Calculated properties

r2SCAN run on InBa2NaTe3 (#160) finished: atomic volume = 40.5 A^3/atom
r2SCAN run on ScRbO2 (#194) finished: atomic volume = 14.6 A^3/atom [measured: volume = 14.63 Å³/atom (diffraction)]
r2SCAN run on clinopyroxene-type VLiO3 finished: atomic volume = 11.6 A^3/atom
r2SCAN+rVV10 run on InAuCd2Te4 (#121) finished: atomic volume = 33.7 A^3/atom
r2SCAN run on CuNi6O12 (I41/amd) finished: atomic volume = 10.0 A^3/atom
HSE06 run on ZnCu2SiTe3S (#8) finished: atomic volume = 24.5 A^3/atom
r2SCAN run on GaGe2Si4As (I-42m) finished: atomic volume = 21.4 A^3/atom
r2SCAN run on cubic Laves phase Os2Th finished: atomic volume = 19.0 A^3/atom [measured: volume = 19.13 Å³/atom (diffraction)]
r2SCAN run on ThK6B48 (#221) finished: atomic volume = 10.7 A^3/atom
r2SCAN+D4 run on HgTe (P3221) finished: atomic volume = 31.5 A^3/atom [measured: HgTe (F-43m): volume = 33.85 Å³/atom (diffraction)]
r2SCAN run on Mo2Pt (Cmcm) finished: atomic volume = 15.5 A^3/atom
r2SCAN run on Heusler CuAuZn2 (Fm-3m) finished: atomic volume = 14.2 A^3/atom [measured: volume = 14.26 Å³/atom (diffraction)]
r2SCAN run on OsIr4Ga6Ge2 (I4122) finished: atomic volume = 15.3 A^3/atom
r2SCAN+rVV10 run on Mo3W3Cs2Te6 (#174) finished: atomic volume = 29.3 A^3/atom
r2SCAN run on HfS (Fm-3m) finished: atomic volume = 17.0 A^3/atom
r2SCAN run on CoGe2 (#225) finished: atomic volume = 14.7 A^3/atom
r2SCAN run on InNaTe2 (#166) finished: atomic volume = 30.4 A^3/atom [measured: InNaTe2 (I4/mcm): volume = 31.53 Å³/atom (diffraction)]
r2SCAN run on Ga2MgGeN4 (#82) finished: atomic volume = 11.5 A^3/atom
r2SCAN+rVV10 run on SnSr3BaSeS4 (#1) finished: atomic volume = 28.7 A^3/atom
r2SCAN run on Sr2EuMgSi2O8 (P-1) finished: atomic volume = 12.8 A^3/atom
PBEsol run on HgNbTi2B4 (#187) finished: atomic volume = 11.2 A^3/atom
r2SCAN run on CoMgB4 (#55) finished: atomic volume = 8.4 A^3/atom
r2SCAN+U run on MnCoPb2O6 (#146) finished: atomic volume = 12.1 A^3/atom
r2SCAN run on ScYTe2SeS (#1) finished: atomic volume = 27.0 A^3/atom